DFT results

HSE run on Zn2Ge2P2SbAs (P1) finished: average volume per atom = 22.7 Å³/atom
GGA-PBEsol run on KBiTe2 (R3m) (remark: doubtful) finished: lattice thermal conductivity κL along c at 300 K = 1.102 W/m·K
AM05 run on Fe2CoSn (F-43m) finished: formation energy = -0.01 eV/atom
HSE run on LiHfPtIn (F-43m) finished: me* = 1.06 m_0
r2SCAN+SOC run on Si3GeSn2 (I-4m2) finished: harmonic mean of the directional hole effective masses = 0.115 m_0
GGA-PBEsol run on Mn4BC (I422) finished: average volume per atom = 8.3 Å³/atom
GGA-PBEsol run on In4Al3P6As (R3m) finished: formation energy = -0.33 eV/atom
BEEF-vdW run on ScPtGa (P63/mmc) finished: frequency of the lowest Γ-point optical mode (negative values denote imaginary frequencies) = 55.73 cm⁻¹
PET-OMat-S (machine-learned potential) run on Pt5PdSi3 (Amm2) finished: average volume per atom = 14.8 Å³/atom
GGA-PBEsol run on wulfenite (PbMoO4) (I41/a) finished: formation energy = -1.89 eV/atom; vs experiment: formation enthalpy -1052 kJ/mol, or -1.818 eV/atom (solution calorimetry)
AM05 run on tetragonal rutile SnO2, ε_[110] = +1.6%, uniaxial (remark: without LO-TO splitting) finished: highest optical phonon frequency at Γ = 716 cm⁻¹; vs experiment: unstrained SnO2 (rutile, P42/mnm): highest zone-centre phonon 782 cm⁻¹ (single crystal, B2g)
SCAN run on B20 RhSn (remark: doubtful: it includes the strain energy of another functional's geometry) finished: formation energy = -0.47 eV/atom